First-principles data

KCuSi2 (Ama2) by r2SCAN -> ΔHf -0.03 eV atom⁻¹
La2Lu3Pd2Ag2 (I4/mmm) by r2SCAN -> ΔHf -0.52 eV atom⁻¹
Bi2PoTe2 (R-3m) by r2SCAN+D4 -> ΔHf -0.21 eV atom⁻¹
nickel fluoride (NiF2) (R-3m) by r2SCAN+U -> ΔHf -2.21 eV atom⁻¹ [measured: NiF2 (P42/mnm): formation enthalpy -651 kJ/mol (298 K, thermochemical tables)]
CaLaH5 (R3m) by PBEsol -> ΔHf -0.61 eV atom⁻¹
Lu5Ir2 (C2/c) by r2SCAN -> ΔHf -0.75 eV atom⁻¹
Nb4CoZn (P4/mcc) by PBEsol -> ΔHf -0.07 eV atom⁻¹
FeRuP4 (P21/c) by r2SCAN -> ΔHf -0.53 eV atom⁻¹
Sr3Pt (I4/mcm) by PBE -> ΔHf -0.26 eV atom⁻¹
Cu2IrO3 (C2/m) by r2SCAN -> ΔHf -0.63 eV atom⁻¹
Li3TaO4 (C2/m) by r2SCAN -> ΔHf -2.71 eV atom⁻¹
Ag2ZrBr6 (P-31c) by r2SCAN+rVV10 -> ΔHf -1.06 eV atom⁻¹
CsBeP (C2/m) by r2SCAN -> ΔHf -0.60 eV atom⁻¹
K3SeBr (R3c) by r2SCAN+rVV10 -> ΔHf -1.48 eV atom⁻¹
Na6PbO5 (I4mm) by r2SCAN -> ΔHf -1.43 eV atom⁻¹
K2TiO2F2 (Fmm2) by r2SCAN+rVV10 -> ΔHf -3.14 eV atom⁻¹
CsHgCl3 (I4/mmm) by r2SCAN+rVV10 -> ΔHf -1.50 eV atom⁻¹
AlB (P63/mmc) by r2SCAN+rVV10 -> ΔHf 0.01 eV atom⁻¹
TaNiPt (I4mm) by r2SCAN -> ΔHf -0.58 eV atom⁻¹
SrYS2 (P63/mmc) by r2SCAN -> ΔHf -2.29 eV atom⁻¹
YRh3Zn2 (Cmmm) by r2SCAN -> ΔHf -0.52 eV atom⁻¹
Rb3TaS4 (Pnma) by r2SCAN+rVV10 -> ΔHf -1.50 eV atom⁻¹
SrAu2Al2 (P4/nmm) by r2SCAN+rVV10 -> ΔHf -0.67 eV atom⁻¹
Sc2ZrO5 (P-1) by LDA -> ΔHf -3.86 eV atom⁻¹